Computed values

According to DFT (r2SCAN), FeRh₄Ge₂ in R3̄m, rhombohedral has a shear modulus of elasticity of 83.6 GPa, a modulus of elasticity in tension of 221 GPa, a Poisson's ratio σ of 0.32, a crystallographic density Dx of 10.1 g cm⁻³, a modulus of hydrostatic compression of 204 GPa and an AU of 0.04. According to DFT (r2SCAN), NiCu in P6̄m2, hexagonal has a shear modulus of elasticity of 73.4 GPa, a modulus of elasticity in tension of 195 GPa, a Poisson's ratio σ of 0.33, a crystallographic density Dx of 9.31 g cm⁻³, a modulus of hydrostatic compression of 192 GPa and an AU of 0.54. In experiments on Cu0.5Ni0.5 (alloy, Fm-3m), the Young's modulus is 200 GPa (film, homogeneous annealed foil, (111) texture, in-plane, microtensile test). According to r²SCAN+rVV10, Ba6PtS5 in C2/m has a shear modulus of elasticity of 25.6 GPa, a modulus of elasticity in tension of 64.8 GPa, a Poisson's ratio σ of 0.26, a crystallographic density Dx of 5.02 g cm⁻³, a modulus of hydrostatic compression of 45.9 GPa and an AU of 1.0. At the DFT (r2SCAN) level, HfTa₂Nb₃ in P4/mmm, tetragonal shows a shear modulus of elasticity of 39.8 GPa, a modulus of elasticity in tension of 110 GPa, a Poisson's ratio σ of 0.39, a crystallographic density Dx of 12.1 g cm⁻³, a modulus of hydrostatic compression of 161 GPa and an AU of 0.24. At the DFT (r2SCAN) level, GdB2C2 in P4/mbm shows a shear modulus of elasticity of 131 GPa, a modulus of elasticity in tension of 316 GPa, a Poisson's ratio σ of 0.21, a crystallographic density Dx of 6.44 g cm⁻³, a modulus of hydrostatic compression of 158 GPa and an AU of 0.94. According to r²SCAN+rVV10, rhombohedral bismuth selenide in R3̄m, rhombohedral has a shear modulus of elasticity of 20.4 GPa, a modulus of elasticity in tension of 50.8 GPa, a Poisson's ratio σ of 0.25, a crystallographic density Dx of 7.48 g cm⁻³, a modulus of hydrostatic compression of 30.2 GPa and an AU of 1.6. In experiments on it, the density is 7.27 g/cm³ (solid at its melting point) and the bulk modulus is 32.9 GPa (powder, equation-of-state fit). In experiments on Bi2Se3 (R-3m), the Young's modulus is 58.6 GPa (thin film on sapphire, approximate value). According to DFT (r2SCAN), Y2Cu3Ga4Al in P-4m2 has a shear modulus of elasticity of 53.0 GPa, a modulus of elasticity in tension of 135 GPa, a Poisson's ratio σ of 0.28, a crystallographic density Dx of 6.52 g cm⁻³, a modulus of hydrostatic compression of 101 GPa and an AU of 0.33. According to DFT (r2SCAN), Mg3CoRh2Sn3 in P-62m has a shear modulus of elasticity of 46.0 GPa, a modulus of elasticity in tension of 120 GPa, a Poisson's ratio σ of 0.31, a crystallographic density Dx of 7.33 g cm⁻³, a modulus of hydrostatic compression of 100 GPa and an AU of 0.21. According to DFT (r2SCAN), Ag₆AuBi in P6̄m2, hexagonal has a shear modulus of elasticity of 22.4 GPa, a modulus of elasticity in tension of 62.3 GPa, a Poisson's ratio σ of 0.39, a crystallographic density Dx of 11.6 g cm⁻³, a modulus of hydrostatic compression of 92.9 GPa and an AU of 0.21. At the DFT (r2SCAN) level, Ca₄Ag₃Ga in Pmm2, orthorhombic shows a shear modulus of elasticity of 15.4 GPa, a modulus of elasticity in tension of 40.7 GPa, a Poisson's ratio σ of 0.32, a crystallographic density Dx of 4.33 g cm⁻³, a modulus of hydrostatic compression of 36.3 GPa and an AU of 1.1. At the DFT (r2SCAN) level, YCoSn₃ in I4mm, tetragonal shows a shear modulus of elasticity of 16.8 GPa, a modulus of elasticity in tension of 46.9 GPa, a Poisson's ratio σ of 0.40, a crystallographic density Dx of 7.32 g cm⁻³, a modulus of hydrostatic compression of 76.5 GPa and an AU of 6.9. At the r²SCAN+U level, MgCoRuO₆ in P3̄1c, trigonal shows a shear modulus of elasticity of 75.5 GPa, a modulus of elasticity in tension of 192 GPa, a Poisson's ratio σ of 0.27, a crystallographic density Dx of 5.10 g cm⁻³, a modulus of hydrostatic compression of 132 GPa and an AU of 0.38. According to DFT (r2SCAN), TbRhGe in Pnma, orthorhombic has a shear modulus of elasticity of 57.2 GPa, a modulus of elasticity in tension of 149 GPa, a Poisson's ratio σ of 0.30, a crystallographic density Dx of 9.87 g cm⁻³, a modulus of hydrostatic compression of 127 GPa and an AU of 0.46. According to DFT (r2SCAN), La2RhAu3Al4 in P-4m2 has a shear modulus of elasticity of 35.6 GPa, a modulus of elasticity in tension of 96.1 GPa, a Poisson's ratio σ of 0.35, a crystallographic density Dx of 8.84 g cm⁻³, a modulus of hydrostatic compression of 106 GPa and an AU of 0.69. According to DFT (r2SCAN), LaIr₂As₂ in P4/nmm, tetragonal has a shear modulus of elasticity of 66.3 GPa, a modulus of elasticity in tension of 175 GPa, a Poisson's ratio σ of 0.32, a crystallographic density Dx of 12 g cm⁻³, a modulus of hydrostatic compression of 164 GPa and an AU of 0.09. At the DFT (r2SCAN) level, Cu₂ZnSnSeS₃ in P1, triclinic shows a shear modulus of elasticity of 30.7 GPa, a modulus of elasticity in tension of 80.9 GPa, a Poisson's ratio σ of 0.32, a crystallographic density Dx of 4.90 g cm⁻³, a modulus of hydrostatic compression of 73.6 GPa and an AU of 0.90.